Simulation summary

According to r2SCAN, BaF6Os in R-3m (10 GPa) has a mean atomic volume of 13 Å³/atom.

At the HSE06 level, GeW2 in P-31m shows a density of states N(E) averaged over approximately EF ± 0.2 eV of 0.339 states/eV per atom.

At the HSE06 level, In2Ge2O7 in Fd-3m (+1.5% biaxial strain in the (111) plane) shows a theoretical smallest direct gap of 3.070 eV, an elastic strain energy of 4.048 meV per atom and a mean in-plane stress (negative in compression) of 4.322 GPa. Experiment gives unstrained In2Ge2O7 (C2/m) a band gap of 4.43 eV.

At the r2SCAN level, yttrium orthotantalate in Cmc2_1 (uniaxial strain ∥ [001]: +3%) shows an elastic strain energy of 7.304 meV per atom and an applied uniaxial stress (σ > 0 for tension) of 6.028 GPa.

At the SCAN level, HfSSe5Sn2 in P3m1 shows a me* of 0.40 m0.

According to r2SCAN, NaCuCdS2 in P3m1 (at 4.5 GPa) (remark: doubtful) has a reciprocal of the direction-averaged inverse hole effective mass of 0.378 m0.

At the HSEsol level, elemental tantalum in Fd-3m shows a theoretical band-gap energy of 0.0 eV. In experiments on Ta (Im-3m), the band gap is 0 eV (a metal, no gap).

At the vdW-DF3-opt2 level, MoS2Se2Sn in C2/m shows a density of states N(E) averaged over approximately EF ± 0.2 eV of 0.482 states/eV per atom.

At the rMS-RPBEl level, AlCr3Mn2S8 in R-3m shows a theoretical band-gap energy of 1.0 eV.

At the r²SCAN+rVV10 level, NbSTe3Zr in P3m1 (at the lattice parameters of NbPtSTe3) shows a theoretical band-gap energy of 0.0 eV.

At the r2SCAN level, Ga2LaPd2Pt in Cmmm (-3.6% biaxial strain parallel to (010), zero out-of-plane strain) shows a theoretical band-gap energy of 0.0 eV.

According to MACE-MPA-0 (machine-learned potential), B19 PtTi (uniaxial strain ∥ [010]: +3%) has an elastic strain energy of 9.465 meV per atom and an applied uniaxial stress (σ > 0 for tension) of 5.941 GPa.

At the r2SCAN level, Ag2CrFSe2 in Pmmn (moments aligned ferromagnetically) shows a ΔHf of -0.8 eV atom⁻¹.

According to r2SCAN, Au2Ca in P6/mmm has a C33 of 62.81 GPa, a C44 of 19.86 GPa, a Poisson's ratio (Hill) of 0.388, an isotropic aggregate VP of 2.902 km s⁻¹, a polycrystalline transverse sound velocity of 1.241 km s⁻¹ and an elastic Debye temperature θD of 147.7 K.

According to TASK, AgGaP2S5Se in P1 (remark: doubtful) has a reciprocal of the direction-averaged inverse hole effective mass of 1.134 m0.

At the MS-B86bl level, Hf2IrMn3 in R-3m (magnetic configuration: parallel) shows a theoretical band-gap energy of 0.0 eV.

At the r²SCAN+rVV10 level, CdCu2O4Sn in C2 shows a magnetic moment per atom of 0.0 μB per atom.

According to PET-OMat-S (machine-learned potential), Pb3S4Sn in C2/c has a mean atomic volume of 27 Å³/atom.

According to PBEsol, Cu2La3Sn4 in C2/m has a K0 of 69 GPa.

At the PBEsol level, Hf2Ir4MgZn in I4/mmm (at the lattice parameters of Ir4MgZnAl2) shows a theoretical band-gap energy of 0.0 eV.

According to HSE06, ordered Cd0.5Zn0.5Te in P-4m2 (uniaxial strain ∥ [110]: +2%) has a mean lateral strain ε_lat of -0.730 %.

At the MACE-MPA-0 (machine-learned potential) level, Co6Ge5Al in Cmmm shows a mean atomic volume of 12 Å³/atom.

According to rMS-RPBEl, CoF6Y in R-3 (at the lattice parameters of InCoF6) has a theoretical band-gap energy of 0.0 eV.

According to r2SCAN, CoAgAl in P3m1 has a mean atomic volume of 15 Å³/atom.